With DFT-r2SCAN, we obtain for EuSc3O5 (space group Cmcm) a site magnetic moment (max.) of 6.62 μB, a μ0M of 0.00 T, a spin polarization ratio at the Fermi energy (absolute value) of 0.0 % and an energy by which FM order is favored over the best competing order of -2 meV per magnetic atom. With DFT-r2SCAN, we obtain for CoRhGe2 (space group Pmn21) a site magnetic moment (max.) of 0.93 μB, a μ0M of 0.00 T, a spin polarization ratio at the Fermi energy (absolute value) of 0.0 % and an energy by which FM order is favored over the best competing order of -19.7 meV per magnetic atom. Calculations on CuCoMnF6 (space group Pc) with r2SCAN+U (remark: the magnetic order is undecided) yield a site magnetic moment (max.) of 4.24 μB, a μ0M of 0.00 T and an energy by which FM order is favored over the best competing order of -28 meV per magnetic atom. With DFT-r2SCAN, we obtain for CoFeVO4 (space group Cm) (remark: the magnetic order is undecided) a site magnetic moment (max.) of 3.71 μB, a μ0M of 0.00 T and an energy by which FM order is favored over the best competing order of -156 meV per magnetic atom. With DFT-PBE, we obtain for PuPd3B2 (space group P6/mmm) a site magnetic moment (max.) of 5.21 μB, a μ0M of 0.78 T, a spin polarization ratio at the Fermi energy (absolute value) of 46 % and an energy by which FM order is favored over the best competing order of 28 meV per magnetic atom. With r2SCAN+U, we obtain for CaCoSi2O6 pyroxene a site magnetic moment (max.) of 2.63 μB, a μ0M of 0.00 T and an energy by which FM order is favored over the best competing order of -2 meV per magnetic atom. When CaCoSi2O6 (C2/c) is measured, the ordered moment is 3.3 μB (for Co, neutron powder diffraction). With r2SCAN+U, we obtain for Sr2CuFeO5 (space group P4/mmm) a site magnetic moment (max.) of 3.69 μB, a μ0M of 0.00 T and an energy by which FM order is favored over the best competing order of -148.5 meV per magnetic atom. Calculations on Ba2NiTeO6 (space group Fm-3m) with DFT-r2SCAN yield a site magnetic moment (max.) of 1.66 μB, a μ0M of 0.00 T and an energy by which FM order is favored over the best competing order of -41 meV per magnetic atom. With r2SCAN+U, we obtain for CdCrF4 (space group I4/mcm) (remark: the magnetic order is undecided) a site magnetic moment (max.) of 3.09 μB, a μ0M of 0.61 T and an energy by which FM order is favored over the best competing order of 0.0 meV per magnetic atom. Calculations on Mn9O8Br2 (space group P-4m2) with r2SCAN+U (remark: the magnetic order is undecided) yield a site magnetic moment (max.) of 4.02 μB, a μ0M of 0.20 T and an energy by which FM order is favored over the best competing order of -163 meV per magnetic atom. With DFT-r2SCAN, we obtain for KCoN (space group P42/mmc) a site magnetic moment (max.) of 1.85 μB, a μ0M of 0.00 T and an energy by which FM order is favored over the best competing order of -368.7 meV per magnetic atom. Calculations on VFe (space group Pm-3m) with DFT-r2SCAN yield a site magnetic moment (max.) of 2.46 μB, a μ0M of 0.37 T and a spin polarization ratio at the Fermi energy (absolute value) of 33 %. Experiment gives it an ordered moment of 1.14 μB (CsCl type, ordered, for Fe, approximate, derived from sublattice moments of 80% ordered sample) and a saturation moment per atom of 0.41 μB (saturation magnetisation). Calculations on dinickel trioxide (space group R-3c) with DFT-PBE yield a site magnetic moment (max.) of 0.66 μB, a μ0M of 0.00 T, a spin polarization ratio at the Fermi energy (absolute value) of 0.0 % and an energy by which FM order is favored over the best competing order of -24 meV per magnetic atom. Calculations on α-chromium(IV) fluoride with DFT-r2SCAN yield a site magnetic moment (max.) of 1.52 μB, a μ0M of 0.00 T and an energy by which FM order is favored over the best competing order of -17 meV per magnetic atom. Calculations on Li2Mn3GaO8 (space group C2/m) with r2SCAN+U yield a site magnetic moment (max.) of 3.37 μB, a μ0M of 0.00 T and an energy by which FM order is favored over the best competing order of -2 meV per magnetic atom. Calculations on Gd2YH4 (space group R-3m) with DFT-r2SCAN yield a site magnetic moment (max.) of 7.02 μB, a μ0M of 0.00 T, a spin polarization ratio at the Fermi energy (absolute value) of 0.0 % and an energy by which FM order is favored over the best competing order of -69 meV per magnetic atom. Calculations on Mg2FeRuO6 (space group R3) with r2SCAN+U yield a site magnetic moment (max.) of 3.85 μB, a μ0M of 0.23 T and an energy by which FM order is favored over the best competing order of -183 meV per magnetic atom. Calculations on Be2Fe(PO4)2 (space group P-3) with r2SCAN+U (remark: the magnetic order is undecided) yield a site magnetic moment (max.) of 3.56 μB, a μ0M of 0.35 T and an energy by which FM order is favored over the best competing order of 0.0 meV per magnetic atom. With DFT-r2SCAN, we obtain for K2CrO3 (space group Cmc21) (remark: the magnetic order is undecided) a site magnetic moment (max.) of 1.49 μB, a μ0M of 0.21 T and an energy by which FM order is favored over the best competing order of 0.0 meV per magnetic atom. With DFT-r2SCAN, we obtain for EuBO3 (space group Pnma) a site magnetic moment (max.) of 6.01 μB, a μ0M of 1.24 T and an energy by which FM order is favored over the best competing order of 3 meV per magnetic atom. Calculations on GdFe4Be2Al6 (space group Immm) with DFT-r2SCAN yield a site magnetic moment (max.) of 7.11 μB, a μ0M of 0.05 T, a spin polarization ratio at the Fermi energy (absolute value) of 42 % and an energy by which FM order is favored over the best competing order of -4 meV per magnetic atom. Calculations on Cs2MgCrH6 (space group P-3m1) with DFT-r2SCAN yield a site magnetic moment (max.) of 1.48 μB, a μ0M of 0.00 T and an energy by which FM order is favored over the best competing order of -3 meV per magnetic atom. With DFT-PBE, we obtain for NpZn2 (space group P6/mmm) a site magnetic moment (max.) of 3.57 μB, a μ0M of 0.88 T, a spin polarization ratio at the Fermi energy (absolute value) of 57 % and an energy by which FM order is favored over the best competing order of 28 meV per magnetic atom. Calculations on Cr3Co3GaAs2 (space group P-62m) with DFT-PBE yield a site magnetic moment (max.) of 2.58 μB, a μ0M of 0.00 T, a spin polarization ratio at the Fermi energy (absolute value) of 0.0 % and an energy by which FM order is favored over the best competing order of -83 meV per magnetic atom.